tetragonal GeO2, +1% uniaxial strain parallel to [110] by DFT (LDA) => frequency of the lowest Γ-point optical mode (negative values denote imaginary frequencies) 153.4 1/cm, orientationally averaged electronic relative permittivity εr,∞ 4.337, orientationally averaged refractive index in the long-wavelength limit 2.083; vs observed: unstrained GeO2 (P42/mnm): electronic permittivity 4.1 (in the basal plane); unstrained GeO2 (tetragonal, rutile, P42/mnm): refractive index 2.05
La2CoSn [R3m] by AM05 (remark: doubtful: the average over energy may be far from the value at the Fermi level itself, and can even change the other way) => DOS within ~0.2 eV of EF 0.951 states/eV per atom